Calculated properties

Crystal	Space group	measured	Functional	Result
K2TbDyTe4	P2/m	-	r²SCAN+rVV10	conduction-band effective mass along b 0.41 mₑ; conduction-band effective mass at 2° from the a axis 0.42 mₑ; electron effective mass me* at 2° from the (001) normal 0.74 mₑ
CaYNi2	Amm2	-	r2SCAN	single-crystal elastic constant C11 96.1 GPa; single-crystal elastic constant C12 43.6 GPa; single-crystal elastic constant C13 44.1 GPa; single-crystal elastic constant C22 87.5 GPa; single-crystal elastic constant C23 42.9 GPa; single-crystal elastic constant C33 65.6 GPa
La8IrAs3Te4	R-3m	-	r²SCAN+rVV10	Fermi-level DOS projected onto Te 5p orbitals (per eV per Te atom) 0.066
Rb3Na2AuP2	P63/mmc	-	r²SCAN+rVV10	shortest Au–P distance 2.38 Å; shortest Rb–Au distance 3.12 Å; shortest Na–P distance 3.15 Å; shortest Rb–P distance 3.45 Å
Ti2PdZn	I4/mmm	-	r2SCAN	single-crystal elastic constant C11 151 GPa; single-crystal elastic constant C12 120 GPa; single-crystal elastic constant C13 120 GPa; single-crystal elastic constant C33 191 GPa; single-crystal elastic constant C44 79.4 GPa; single-crystal elastic constant C66 60.6 GPa
Mn12O7F17	P1	-	r²SCAN+U shifted to the HSE06 gap	n∞ 2.02; high-frequency dielectric constant 4.07; refractive index at a wavelength of 589 nm 2.10; optical anisotropy Δn in the long-wavelength limit 0.603; optical birefringence at 589 nm 0.637; threshold energy for direct absorption of 1 per micrometer 1.68 eV
Fe2ScF9	P-3m1	-	r²SCAN+U	bulk modulus B 109 GPa
CoNi6Pt	P-6m2	-	r2SCAN	Js 0.88 T; spin polarization P at the Fermi energy -80 %
CaAgTi(PO4)3	R3c	-	r2SCAN	VB1–VB2 splitting in the spin channel of the VBM 0.00 eV
PbBi2Po4	R-3m	-	r2SCAN	non-SOC r2SCAN band gap 0.21 eV
C13H8F2N4S	C2/c	-	r²SCAN+rVV10	⟨q_Bader⟩(C) 0.19 e; ⟨q_Bader⟩(H) 0.11 e; ⟨q_Bader⟩(N) -0.45 e; ⟨q_Bader⟩(S) -0.11 e; ⟨q_Bader⟩(F) -0.69 e
LaCu3Co4O12	Im-3	-	r2SCAN	non-SOC r2SCAN band gap 0.37 eV
Ba3HfV2O9	C2	-	r²SCAN+U	mean Ba Bader volume 20.7 Å3; mean Hf Bader volume 9.8 Å3; mean V Bader volume 7.1 Å3; mean O Bader volume 12.4 Å3
MgPdZn	Imma	-	r2SCAN	ε′(633 nm) -8.3; imaginary permittivity ε″ at 633 nm 12
NiTiTe2	Pmna	-	r²SCAN+rVV10	ε′(633 nm) 7.6; imaginary permittivity ε″ at 633 nm 15
Nb6Mn5Fe	Immm	-	r2SCAN	density of states at the Fermi energy 0.43 per eV per atom
CrUSe3	Pnma	-	r2SCAN	3d orbital population per Cr atom (occupied states) 4.8; barycentre of the filled part of the Cr 3d band referenced to the Fermi energy -2.55 eV; 6d orbital population per U atom (occupied states) 2.2; 5f orbital population per U atom (occupied states) 3.0; barycentre of the filled part of the U 5f band referenced to the Fermi energy -0.74 eV; 4p orbital population per Se atom (occupied states) 4.5
Tl3AgAu2Cl9	P-3m1	-	r²SCAN+rVV10	electronic density of states N(EF) with SO coupling 0.14 per eV per atom
Bi2CoO5	C2/c	-	r2SCAN	mean combined spin moment of each Co atom and the polarization it induces 3.86 μ_B
Au3SnSb3	P-1	-	r²SCAN+rVV10	density of states at the Fermi energy 0.39 per eV per atom
CaRhAs	I4/mmm	-	r2SCAN	zz component of the Ca electric-field-gradient tensor in its principal axis system -0.85 ×10²¹ V/m²; EFG asymmetry parameter η at the Ca site 0.00; Ca quadrupolar coupling magnitude 0.842 MHz; maximum calcium nuclear quadrupole resonance (NQR) frequency 0.180 MHz; zz component of the Rh electric-field-gradient tensor in its principal axis system 2.17 ×10²¹ V/m²; EFG asymmetry parameter η at the Rh site 0.78
CsCr(SO4)2	P-3	-	r²SCAN+U	magnetic moment at the Cr site 2.45 μ_B
Cu3SiS4	I-42m	-	r2SCAN	single-crystal elastic constant C11 115 GPa; single-crystal elastic constant C12 77.3 GPa; single-crystal elastic constant C13 76.4 GPa; single-crystal elastic constant C33 123 GPa; single-crystal elastic constant C44 48.0 GPa; single-crystal elastic constant C66 48.8 GPa
C22H32NiO4P2S4	P-1	-	HSE06	calculated minimum vertical gap between the valence and conduction bands 3.55 eV; calculated electronic band gap Eg with SOC included 3.52 eV
Sr7Y6SF30	R-3	-	r2SCAN	zz component of the Y electric-field-gradient tensor in its principal axis system 5.65 ×10²¹ V/m²; EFG asymmetry parameter η at the Y site 0.26; zz component of the S electric-field-gradient tensor in its principal axis system 1.26 ×10²¹ V/m²; EFG asymmetry parameter η at the S site 0.00; S quadrupolar coupling magnitude 2.12 MHz; maximum sulfur nuclear quadrupole resonance (NQR) frequency 1.06 MHz
NaMoO2(AsO4)	Pca21	-	r2SCAN	⟨q_Bader⟩(Na) 0.91 e; ⟨q_Bader⟩(Mo) 2.85 e; ⟨q_Bader⟩(As) 2.86 e; ⟨q_Bader⟩(O) -1.10 e
Na4Sn4(C2O4)3F6	P-1	volume = 13.95 Å³/atom (293 K, diffraction)	r2SCAN	cell volume per atom 13.8 A^3/atom
RbAg2F7	C2/c	-	r2SCAN	mean Rb Bader volume 26.4 Å3; mean Ag Bader volume 13.9 Å3; mean F Bader volume 15.7 Å3
BaSr2LaPt	P4/mmm	-	r2SCAN	unscreened Drude plasma energy 2.29 eV; minimum principal-axis bare plasma energy ħω_p,min 2.19 eV; energy of the lowest-lying plasmon 8.14 eV; LSPR quality factor −ε′/ε″ (λ = 633 nm) 0.25; solar absorptance of an opaque sample 46 %; VLT (10 nm film) 41 %
Cs3Mo2Br9	P63/mmc	-	r²SCAN+U+rVV10	bulk/shear modulus ratio 1.83; longitudinal elastic wave velocity (vl) 2.39 km s⁻¹; transverse sound velocity 1.35 km s⁻¹; average sound velocity 1.50 km s⁻¹; θ_Debye 138 K; amorphous limit of the lattice thermal conductivity 0.27 W m-1 K-1
K3BiPu2O9	C2	-	r²SCAN+U	magnetic moment per atom 0.00 Bohr magnetons per atom
Y4Ru2Ag	R-3m	-	r2SCAN	reflectance at a wavelength of 450 nm 51 %; reflectance at a wavelength of 550 nm 55 %; reflectance at a wavelength of 633 nm 58 %; reflectance at a wavelength of 650 nm 58 %